Calculated properties

| Compound | Symmetry | Case | Method | Calculated E_g (direct) [eV] | lab value |
|---|---|---|---|---|---|
| Si2GeO6 | C222 | -2.4% biaxial (001) strain at constant perpendicular cell length | PBE0@PBE | 7.530 | - |
| CaSrPI | Pmm2 | under an applied pressure of 1.5 GPa | rSCAN | 1.505 | - |
| In3GaP4 | P-43m | on the lattice of In3GaAs4 | DFT (PBE) | 0.370 | In0.75Ga0.25P (P63mc): band gap = 1.6 eV (nanostructure, 10 K, photoluminescence assigned to band-to-band emission) |
| GaIn3Te4 | P3m1 | under biaxial strain of -3% in the (0001) plane | HSE06@PBE | 1.422 | - |